Calculated properties

| crystal | theory | cell parameter a [Å] | experimental value |
|---|---|---|---|
| cubic elpasolite Cs2KCrF6 | PBE+U | 9.179 | a = 9.004 Å (diffraction) |